Simulation summary

With PET-MAD-S 1.6 (machine-learned potential), we obtain for Ba4ZnIn (P4/mmm) a formation energy of -0.28 eV per atom.

Calculations on Al₂MgZn₂ (No. 139) with r²SCAN yield a density of 3.962 g/cm³, a mean distance to the nearest neighbour of 2.588 Å, a lattice constant a of 3.883 Å, a lattice constant c of 11.62 Å and a mean distance from the Mg site to its 8 nearest neighbours of 2.994 Å.

With AM05, we obtain for PtPdNi4 (F-43m) a density of states within about 0.4 eV of the Fermi level of 1.697 states/eV per atom, a spin polarisation near the Fermi level of -53.36 % and a largest spin moment on one atom of 0.666 μB.

With TASK, we obtain for Al₆As₅Sb (No. 156) an electron effective mass of 0.41 electron masses.

With DFT-LDA, we obtain for Lu2Cu2S2TeSe (Cm) a calculated band gap of 0.83 eV.

Calculations on CdMgSeTe (No. 160) with HSE12 yield a calculated band gap of 2.07 eV.

Measurements on unstrained PdNa2C2 (P-3m1) find a smallest direct gap of 2.09 eV (powder, diffuse reflectance). Calculations on PdNa₂C₂ (No. 164) (-2.4% uniaxial strain along [0001]) with HSE12s (remark: doubtful: the k-points may have missed a band edge, or a crossing of bands) yield a calculated band gap of 1.58 eV.

With GGA-PBEsol, we obtain for CaZrCu2 (P4/mmm) a lowest optical phonon at the zone centre (negative if imaginary) of 105.7 cm⁻¹.

In experiments on Al2GaN3 (alloy, P63mc), the band gap is 4.87 eV (film, optical transmittance and reflectance). Calculations on Al₂GaN₃ (No. 71) (-1.5% biaxial strain in the (010) plane) with GW (G0W0 from r2SCAN) yield a calculated band gap of 4.44 eV.

Calculations on NbHf₃C₂N₂ (No. 25) with optB88-vdW yield a volume of 11.9 Å³ per atom.

With r2SCAN+rVV10, we obtain for CrAsS₄ (No. 12) a formation energy of -0.52 eV per atom.

With PET-OMat-S (machine-learned potential), we obtain for CuCNSe (P63mc) (remark: without LO-TO splitting) a highest zone-center phonon of 2173 cm⁻¹.

Calculations on BiIrS (No. 29) with rev-vdW-DF2 yield a calculated band gap of 0.65 eV.

With GGA-PBEsol, we obtain for AlV₂O (No. 194) a phonon-limited resistivity at 300 K of 48.1 μΩ cm.

With TPSS, we obtain for NbYN₂ (No. 194) a density of states within about 0.2 eV of the Fermi level of 0.015 states/eV per atom.

With PET-MAD-S 1.6 (machine-learned potential), we obtain for InGa2B2As5 (R3m) a volume of 20.0 Å³ per atom.